Simulation summary

We ran HSEsol on CaZnOS(11-20) [P6₃mc] (7.5 Å thick film) and found that its calculated VBM–CBM gap is 3.97 eV. Experimentally, CaZnOS (P63mc) has an optical gap of 4.5 eV (the peak of the host exciton's band, not its onset, at 10 K, by luminescence excitation spectroscopy, on a powder).

When MgGa(11-20) [P-6m2] (6.3 Å thick film) is calculated with DFT-HSE06, the WF is 3.46 eV.

When Ta₂Nb₇ [C2/m] is calculated with PBEsol+DMFT, the largest long-lived d-shell local moment in the paramagnetic state is 0.164 μ_B, the max. instantaneous d moment is 1.744 μ_B and the effective mass enhancement is 1.094.

When Au on the Pd site in CoPdZn₆ [P4/mmm] (sublattice concentration 1/4) is calculated with MS-PBEl (remark: doubtful: it includes the strain energy of another functional's geometry), the substitution energy is 0.81 eV.

When a neutral La antisite on the Pt site (site 1 of 3) in ordered LaPt₂Sn₀.₅Si₁.₅ [P-4m2] (30-atom supercell) is calculated with rVV10, the DOS within ~0.4 eV of E_F is 0.474 states/eV per atom.

When SbTeSe(100) [C2/m] (18.8 Å thick film) is calculated with HSE12s (remark: doubtful), the WF is 5.63 eV.

We ran DFT-r2SCAN on BaCuSb(11-20) [P6₃/mmc] (9.1 Å thick film) and found that its mean nearest-neighbour distance is 2.796 angstrom, its vertical distance between the film's topmost and bottommost nuclei is 6.949 angstrom and its smallest interatomic separation is 2.493 angstrom.

We ran DFT (LDA) on Fe on the Ti site in 1T-TiSe₂ (sublattice concentration 1/9) (remark: doubtful: it includes the strain energy of another functional's geometry) and found that its substitution energy is 2.94 eV.

We ran PBEsol+DMFT on Mn on the Cu site in chalcopyrite CuAlTe₂ (sublattice concentration 1/8) and found that its largest long-lived d-shell local moment in the paramagnetic state is 3.848 μ_B and its max. instantaneous d moment is 3.893 μ_B.

We ran DFT-HSE06 on Bi on the Sn site in PbSn₂Se₂Te [P2₁] (sublattice concentration 1/8) and found that its calculated maximum bandgap in the neighbourhood of the Fermi energy is 0.468 eV and its calculated energy of the lowest unoccupied state relative to the highest occupied state is 0.000 eV.

We ran DFT-HSE06 on Ga substituting for Be in BeHgS2 [P-4m2] (1 in 8) (remark: doubtful: it includes the strain energy of another functional's geometry) and found that its substitution energy is 1.92 eV.

When the (100) surface of GdAlO3 perovskite [Pnma] (8.0 Å film) is calculated with DFT-PBEsol, the E_vac − E_CBM is 3.24 eV.